Simulation summary

Crystal  Symmetry  Theory  Longitudinal speed of sound in a polycrystal [km/s]  Transverse speed of sound in a polycrystal [km/s]  Elastic Debye temperature [K]  observed
Al5InSbAs4P  Cm, #8  SevenNet-0 (machine-learned potential)  5.006  2.604  297.4  -
face-centered cubic gold  -  EAM (force field)  3.196  1.283  165.4  longitudinal speed of sound 3.24 km/s (approximate), transverse speed of sound 1.2 km/s (polycrystal, 295 K), Debye temperature 165 K (low-temperature value)
Ga5P3NAs  Cm  PET-MAD-S 1.6 (machine-learned potential)  5.846  3.434  427.7  -
MgSnPbBr6  P312, #149  DFT-PBEsol  3.101  1.496  159.2  -
Ga10P8SbAs  Pm, #6  GFN1-xTB (tight binding)  5.274  2.949  342.5  -
B1 hafnium nitride  -  PET-MAD-S 1.6 (machine-learned potential)  5.432  3.079  450.0  Debye temperature 421 K (B1, calorimetric, computed per mole of metal atoms, not per mole of all atoms, low-temperature specific heat)
diamond cubic silicon  Fd-3m, #227  DFT-PBE  8.645  5.221  625.4  longitudinal speed of sound 8.47 km/s, transverse speed of sound 5.39 km/s (single crystal), Debye temperature 645 K (single crystal, 280 K)
rock salt cadmium sulfide  Fm-3m, #225  DFT-r2SCAN  4.761  2.558  311.9  CdS (P63mc): longitudinal speed of sound 4.5 km/s (single crystal, 300 K, piezoelectrically active mode); CdS (hexagonal, P63mc): Debye temperature 215 K; CdS (wurtzite, P63mc): transverse speed of sound 1.84 km/s
Li3Al2GaO6  C2/m, #12  revPBE  7.927  4.658  744.8  -
Ga2Al4As2PSb3  Pm, #6  PET-OMat-S (machine-learned potential)  4.887  2.808  312.4  -
fluorite-type AuGa2  -  SevenNet-l3i5 (machine-learned potential)  2.830  0.659  82.51  Debye temperature 140 K (from 197Au recoil-free fraction, Mössbauer recoil-free fraction)
InN  F-43m  MACE-MPA-0 (machine-learned potential)  5.138  2.666  351.0  InN (P63mc): Debye temperature 674 K (300 K)
Al3Co  Pm-3m, #221  optB88-vdW  6.901  3.723  518.3  -
Sn3Si4Ge  Cm, #8  PET-MAD-S 1.6 (machine-learned potential)  4.845  2.713  304.6  -
Al2InGaAs2Sb2  Pmm2, #25  DFT-PBEsol  4.502  2.513  277.3  -
ZnCdHg2S4  P-42m, #111  DFT-PBE  3.724  1.815  208.0  -